Calculated properties

In the lab, SnS (Pnma) shows a = 3.98, b = 4.33, c = 11.18 Å (orthorhombic layered, on the paper's own axes). We ran rev-vdW-DF2 on α-SnS (Pnma) and found that its cell length a is 11.35 Å, its cell parameter along the b axis is 4.026 Å and its c lattice constant is 4.316 Å.